DFT results

compound	space group	system	functional	calculated band gap [eV]	lab value
Cs2NaBiCl6 (cesium sodium bismuth chloride)	Fm-3m, No. 225	lattice parameters and atomic positions from r2SCAN+rVV10	LC-ωPBE	9.54	optical gap = 3.42 eV (UV-vis absorption)